Calculated properties

[WC] Ca2MgAl6C6 (P-31m) (remark: doubtful: it includes the strain energy of another functional's geometry): formation energy = -0.21 eV per atom
[PET-MAD-S 1.6 (machine-learned potential)] trigonal Ag2NaRbSe2 (P-3m1, No. 164): shear modulus (Hill average) = 15.04 GPa, Young's modulus (Hill average) = 38.70 GPa, elastic constant C11 = 78.35 GPa, elastic constant C12 = 35.81 GPa, elastic constant C13 = 18.76 GPa, elastic constant C33 = 24.70 GPa
[HSEsol] rhombohedral Pb3MgSeTe3 (R3m, No. 160): theoretical smallest direct gap = 1.534 eV
[r2SCAN] CuZrGe (I4/mmm): resistivity from phonons at 300 K (in the basal plane) = 12.57 μΩ cm, resistivity from phonons at 300 K (along c) = 15.56 μΩ cm, electron-phonon coupling constant λ = 0.185, electrons' mean free path at 300 K = 14.53 nm
[PBEsol] monoclinic V2GaAlO8 (Cm, No. 8) (remark: doubtful): mean electron effective mass = 2.04 electron masses
[PBEsol] rhombohedral Nb2KRbO6 (R3m, No. 160): formation energy = -2.57 eV per atom
[r2SCAN] orthorhombic NiIrWV (Pmmm, No. 47): volume = 13.3 Å³ per atom
[HISS] BaMn2Bi2 (P-3m1) (remark: not the ground state): largest spin moment on one atom = 4.799 μB [measured: BaMn2Bi2 (ThCr2Si2-type, I4/mmm): ordered moment 3.83 μB (single crystal, for Mn, 4 K, single-crystal neutron diffraction)]
[r2SCAN] triclinic BiHgRbBr5Cl (P1, No. 1): volume = 38.2 Å³ per atom
[PBEsol] orthorhombic V2HfSi6 (C222, No. 21) (remark: without LO-TO splitting): highest zone-center phonon frequency = 425 cm⁻¹
[MACE-MPA-0 (machine-learned potential)] hexagonal AgIrMg4Ge2 (P-6m2, No. 187): formation energy = -0.23 eV per atom
[r2SCAN] tetragonal Mo2AgLaO8 (I-4, No. 82), at 20 gigapascals: static dielectric constant = 15.8
[PBEsol] La2AsTe (R3m): elastic constant C13 = 49.45 GPa, elastic constant C33 = 115.6 GPa, elastic constant C44 = 47.28 GPa, Drude plasma energy (mean over directions) = 2.661 eV, Drude plasma energy (in the basal plane) = 3.089 eV, Drude plasma energy (along c) = 1.469 eV
[PBEsol] Sc2O2ClI (P4mm): hole mass (harmonic mean over directions) = 0.550 m_e
[r2SCAN] triclinic Ga2CdS3Se (P1, No. 1): theoretical band gap = 2.46 eV
[LDA] rhombohedral CrRbS2 (R3m, No. 160), biaxially strained by -2% in the (10-10) plane: largest spin moment on one atom = 2.821 μB, energy relative to the unstrained cell = 7.162 meV/atom, mean in-plane stress, positive in tension = -2.926 GPa
[r2SCAN+rVV10] GaGeTe (C2/m), +0.75% uniaxial strain along [100]: longest distance from Ge to its first shell of neighbours = 2.480 Å, mean transverse strain = -0.159 %
[PBEsol] rhombohedral CuRb5SbAs (R3m, No. 160) (remark: doubtful): mean electronic relative permittivity = 6.768, long-wavelength refractive index (mean over directions) = 2.602
[LAK] tetragonal Al5Cu4Ir (P4/m, No. 83): density of states within about 0.2 eV of the Fermi level = 0.238 states/eV per atom
[QSGW] tetragonal Al3P2Sb (I-4m2, No. 119), +2% uniaxial deformation along [001]: theoretical smallest direct gap = 2.204 eV
[HSE03] cubic InSr3O (Pm-3m, No. 221), +2% (001) biaxial strain, out-of-plane dimension fixed (remark: without LO-TO splitting): highest zone-center phonon frequency = 218 cm⁻¹
[r2SCAN] In6N5As (P31m): volume = 17.2 Å³ per atom
[HSE12s] CdLa3O (Pm-3m), +2% uniaxial strain along [110]: energy relative to the unstrained cell = 3.177 meV/atom, uniaxial stress, positive in tension = 1.880 GPa
[LDA] orthorhombic Pb3SnC2Ge2 (Pmm2, No. 25), biaxially strained by +0.8% in the (001) plane: density of states within about 0.2 eV of the Fermi level = 0.265 states/eV per atom
[PBEsol] Cd5ZnSe3Te3 (P3m1): elastic constant C33 = 82.09 GPa, elastic constant C44 = 12.45 GPa, Poisson's ratio (Hill average) = 0.354, longitudinal speed of sound in a polycrystal = 3.423 km/s, transverse speed of sound in a polycrystal = 1.627 km/s, elastic Debye temperature = 175.3 K
[MACE-MPA-0 (machine-learned potential)] trigonal AlGa3N3As (P3m1, No. 156): volume = 13.7 Å³ per atom
[PBEsol] zinc-blende Si0.5Ge0.5, +3.6% uniaxial deformation along [001]: volume = 21.8 Å³ per atom
[r2SCAN] rhombohedral Al4PAsSb2 (R3m, No. 160): hole mass (harmonic mean over directions) = 0.267 m_e
[optB86b-vdW] tetragonal Al3Co4Ge (P4/mmm, No. 123), biaxially strained by -1% in the (001) plane: net magnetic moment = 0.15 μB per atom
[r2SCAN] BaCaIr2Ge6 (Amm2), at 3 GPa: lowest optical phonon at the zone centre (negative if imaginary) = 80.14 cm⁻¹
[PBEsol] cubic SnCu4Ca (F-43m, No. 216): bulk modulus = 103 GPa
[LDA] tetragonal Ga3La2Ca (P4/mmm, No. 123): density of states within about 0.2 eV of the Fermi level = 0.774 states/eV per atom